crystal; symmetry; case; theory; remark; result; measured
W2Se3Te; P-6m2; P3m1 order with 9% unlike pairs; PET-MAD-S 1.6+D3(BJ) (machine-learned potential); -; energy per atom referenced to the P3m1-ordered phase with 6% unlike pairs -4.144 meV/atom; -
intermetallic LaGa₃; Pm3̄m; -; r2SCAN; -; B0 62 GPa; -
CaPbF4; P4/mmm; -; LDA; -; atomic volume 14 Å³ per atom; -
Li3Ag2F5; Immm; -1.6% biaxial strain in the (001) plane; PBEsol; -; atomic volume 10 Å³ per atom; -
intermetallic Mg₂PtPd; Fm3̄m; +1% uniaxial strain along [111]; r2SCAN; -; "density of states within about 0.2 eV of the Fermi energy 0.346 states/eV per atom; avg. Fermi velocity vF 8.124 10⁵ m/s; strain-induced change in total energy 0.870 meV/atom; axial stress under uniaxial loading (tensile positive) 1.806 GPa"; -
w-boron nitride; P6₃mc; +0.5% biaxial strain in the (10-10) plane; HSE06+D3(BJ); -; theoretical lowest direct bandgap 9.929 eV; BN (hexagonal (layered), P63/mmc): smallest direct gap = 6.42 eV (film, 300 K, photocurrent excitation spectroscopy)
potassium copper hydride (KCuH₃); I4/mcm; +1.5% biaxial strain in the (001) plane; PBE; -; out-of-plane strain normal to (001) -0.389 %; -
Ga₈Te₂Se₅S; -; isolated sheet; PBEsol; doubtful; electron affinity (EA) 3.9 eV; -
Sn₂SSe₃; P3m1; at 4.5 GPa; PBE+D3(BJ); doubtful: the k-points may have missed a band edge, or a crossing of bands; theoretical band gap 0.2 eV; -
intermetallic Ni₂CuIn; F4̄3m; -; PBEsol; -; E_f 0.0 eV per atom; -
intermetallic IrCuAl; F4̄3m; -; WC; -; "density of states within about 0.2 eV of the Fermi energy 0.450 states/eV per atom; avg. Fermi velocity vF 4.954 10⁵ m/s"; -
Ga₂AlB₂N₅; Imm2; -3.6% biaxial strain in the (001) plane, other dimensions held; rVV10; -; "strain-induced change in total energy 41.06 meV/atom; average in-plane stress (tensile positive) -21.69 GPa"; -